[PBE] In3AlCd2O8 [R-3m], +3.6% (0001) biaxial strain: computed energy band gap = 0.78 eV
[rSCAN] CuF2, 2D form, +1.2% in-plane biaxial strain: computed energy band gap = 1.55 eV
[r2SCAN] TiZrSi4 [C2/m], +1% (010) biaxial strain: computed energy band gap = 0.00 eV
[HSE06@PBE] SrBaNBr [R3m]: computed energy band gap = 2.58 eV
[r²SCAN+rVV10] Cd2SeTe [R3m], +1% (0001) biaxial strain: computed energy band gap = 0.65 eV
[LDA] Sn2TiS3Se3 [P3m1], -1.5% (0001) biaxial strain: computed energy band gap = 0.00 eV
[PBEsol] delafossite CoPtO2, uniaxial strain ∥ [11-20]: -1.5%: computed energy band gap = 0.00 eV [experiment: unstrained CoPtO2 (delafossite 3R, R-3m): band gap 0 eV (metallic, no gap)]
[PBE] PbCdS2 [Cm]: computed energy band gap = 0.00 eV
[HSE06] alpha-GeTe [R3m], at a pressure of 4 GPa: computed energy band gap = 0.55 eV [experiment: GeTe (R3m) at ambient pressure: optical gap 0.8 eV (crystalline, approximate absorption edge, probably Burstein-shifted above the true gap)]
[LAK] Pb2WTeO8 [I-4], on the lattice of Ba2WTeO8: computed energy band gap = 3.32 eV
[PBE0] SnGeO4 [Cmmm]: computed energy band gap = 3.56 eV
[GW (G0W0 from PBE)] ZnMgO2 [R-3m], -1.5% (0001) biaxial strain: computed energy band gap = 5.01 eV [experiment: ZnMgO2 (alloy, P63mc): band gap 4.5 eV (film)]
[GLLB-SC] LiNbO3 [Cc], at 12 GPa: computed energy band gap = 6.19 eV [experiment: LiNbO3 (phase not stated) at ambient pressure: band gap 4.19 eV (6 K, indirect, optical absorption)]
[AM05] Ti2N2O [Cmc2_1], +1.5% (010) biaxial strain: computed energy band gap = 2.06 eV
[PBE+D3(BJ)] Hf3TiS8 [P2/m], +1.5% biaxial strain in the (001) plane: computed energy band gap = 0.35 eV
[HSE06@PBE] 3R-MoS2 [R3m]: computed energy band gap = 1.26 eV
[r²SCAN+rVV10] Al2Ga3N5 [R3m], +1.5% (0001) biaxial strain: computed energy band gap = 2.64 eV [experiment: Al0.4Ga0.6N (alloy, wurtzite, P63mc): band gap 4.22 eV (film, 295 K, optical transmission)]
[optB88-vdW] cubic SrTiO3 [Pm-3m], -2% uniaxial strain along [001]: computed energy band gap = 1.80 eV [experiment: unstrained SrTiO3 (cubic perovskite, Pm-3m): band gap 3.2 eV]
[r²SCAN+rVV10] CuPt2 [I4/mmm], at the lattice parameters of Co2Cu: computed energy band gap = 0.00 eV
[HSE06] Mn2La2N3Cl3 [P-6m2], at the lattice parameters of In2Mn2N3Cl3: computed energy band gap = 0.00 eV
[PBEsol] SnTi2O6 [C222]: computed energy band gap = 3.53 eV
[RPBE] Al4La [I4/mmm]: computed energy band gap = 0.00 eV
[PBE] Al2PAs [R3m], uniaxial strain ∥ [0001]: +3%: computed energy band gap = 1.30 eV
[PBE] SnSi3O8 [C2], at the lattice parameters of GeSi3O8: computed energy band gap = 3.47 eV
[LDA (VWN)] HgCdCs2H6 [Fm-3m]: computed energy band gap = 0.00 eV
[r2SCAN] WTa4N5 [P-6m2]: computed energy band gap = 0.00 eV
[HSEsol] BiCl3 [Pm-3m], -1% biaxial strain in the (001) plane: computed energy band gap = 1.40 eV
[r²SCAN+rVV10] PtPdGeSi [Pm], uniaxial strain ∥ [001]: -3.6%: computed energy band gap = 0.00 eV
[GW (G0W0 from PBE)] ilmenite-type MgSnO3 [R-3]: computed energy band gap = 4.26 eV [experiment: MgSnO3 (phase not stated): optical gap 3.38 eV (film, direct allowed, spray-deposited from 1:1 Mg:Sn solution, annealed at 500 C, Tauc plot)]
[rev-vdW-DF2] GeSe2 [Pa-3]: computed energy band gap = 0.00 eV [experiment: GeSe2 (P21/c): band gap 2.74 eV (at an unstated temperature)]
[HSE06] Mo2SeTe3 [P3m1]: computed energy band gap = 1.00 eV
[PBEsol] NiPtFe2 [Pmmm], -0.8% (010) biaxial strain: computed energy band gap = 0.00 eV